DFT results

HSE06@PBE gives the (110) surface of zinc blende CdTe (slab thickness = 13.8 Å) an ionization energy of 5.63 eV. When it is measured, the ionisation energy is 5.8 eV ((110) face). LDA predicts that Pt (space group Fm3̄m, #225) (remark: doubtful) has a density of states within about 0.4 eV of the Fermi level of 1.565 states/eV per atom. PBEsol predicts that a neutral Se vacancy in Zn3S2Se (space group R3m) (24-atom cell) has a mean outward shift of the defect site's first shell of neighbours of -0.237 Å and a largest shift of a host atom of 0.471 Å. PET-OMat-S+D3(BJ) (machine-learned potential) gives ZrHfO₄ (space group P2₁, #4) a volume of 11.6 Å³/atom. PBEsol+D3 gives Sn₂F₃I (space group Cmcm, #63) a volume of 21.8 Å³/atom. As measured, it has a volume of 22.97 Å³/atom (diffraction). PET-MAD-S 1.6 (machine-learned potential) gives hcp Cd (remark: doubtful: it relaxed to a cell whose proportions differ from the given one's by over 8%) a volume of 22.3 Å³/atom. In the lab, it shows a volume of 21.59 Å³/atom (diffraction). LDA predicts that the (010) surface of AlGa₃As₄ (space group Cm, #8) (slab thickness = 7.9 Å) has an ionization energy of 5.48 eV. HSE06@PBE gives the (112̄0) surface of Cd₂SeTe (space group P3m1, #156) (slab thickness = 13.3 Å) an ionization energy of 5.83 eV. PBE gives the (010) surface of NbW (space group Cmme) (6.8 Å film) (remark: doubtful: it includes the strain energy of another functional's geometry) a surface energy of 2.80 J/m2. r2SCAN predicts that the (001) surface of TiGeSi (space group C2/c, #15) (slab thickness = 10.9 Å) has a density of states within about 0.2 eV of the Fermi level of 0.615 states/eV per atom. HSE06@PBE gives a two-dimensional (2D) nanosheet of MoWS₂Se₂ (space group Cm, #8) (1-layer) an ionization energy of 5.59 eV. PBE+D3(BJ) gives substitutional P on the S site (P_S) in demicheleite-(Cl) (BiSCl) (25% P-doped) a calculated widest gap near the Fermi level of 1.194 eV and a calculated gap between filled and empty levels of 0.000 eV. Experiment gives undoped BiSCl (Pnma) a band gap of 1.89 eV (experimental value quoted from Springer Materials).